Ge2SSe, 2D slab, both in-plane lattice constants changed by +1.2%
functional: DFT-PBE
ΔE vs. the undeformed cell: 1.419 meV atom⁻¹
average in-plane stress σ2D (+ tensile, − compressive): 0.580 N/m

2H-tungsten(IV) selenide
functional: DFT (LDA)
volume per atom: 19.5 Å³/atom
experiment: volume 20.15 Å³/atom (diffraction)

PdPb2 (#140)
functional: SevenNet-l3i5 (machine-learned potential)
volume per atom: 24.4 Å³/atom
experiment: volume 22.95 Å³/atom (diffraction)

CuScPCl (R3m)
functional: PBE+D3(BJ)
enthalpy of formation: -0.71 eV/atom

GeSnC2 (#187)
functional: rev-vdW-DF2
volume per atom: 17.5 Å³/atom

Ni2In3 (#164), at p = 16 GPa
functional: DFT-PBE
volume per atom: 16.3 Å³/atom
experiment: Ni2In3 (P-3m1) at ambient pressure: volume 17.65 Å³/atom (diffraction)

SiZrO4 (#115), at p = 3 GPa
functional: PET-OMat-S (machine-learned potential)
volume per atom: 10.3 Å³/atom
experiment: SiZrO4 (I41/amd) at ambient pressure: volume 10.93 Å³/atom (diffraction)

FeCo3S8 (#148)
functional: DFT-PBE
density of states within about 0.4 eV of the Fermi energy: 0.484 states/eV per atom
electron spin polarization in an energy window around EF: 45.32 %
largest single-site spin moment (m_max): 0.723 μ_B

YAl4GaN6 (P3m1)
functional: r²SCAN+rVV10
enthalpy of formation: -1.44 eV/atom

RhTe (Fm-3m)
functional: DFT-PBE
density of states within about 0.2 eV of the Fermi energy: 0.859 states/eV per atom
energy difference ΔE with respect to the P63/mmc phase: 249.1 meV atom⁻¹

Au2S (Pn-3m), at 3 GPa
functional: SevenNet-0+D3(BJ) (machine-learned potential)
volume per atom: 23.3 Å³/atom
experiment: Au2S (Pn-3m) at ambient pressure: volume 21.09 Å³/atom (diffraction)

AlGaF6 (R-3), +2.25% biaxial strain in the (0001) plane
functional: MACE-MPA-0 (machine-learned potential)
volume per atom: 12.4 Å³/atom

antiperovskite tetracobalt nitride
functional: DFT (r2SCAN)
net spin moment: 1.34 Bohr magnetons per atom

Ga2SbAs (#156)
functional: DFT-PBE
enthalpy of formation: -0.22 eV/atom

LiNbO3-type zinc metagermanate (#161)
functional: GW (G0W0 from PBE)
calculated electronic band gap: 3.51 eV

RuNi2Si6 (#164)
functional: PET-OMat-S (machine-learned potential)
enthalpy of formation: -0.35 eV/atom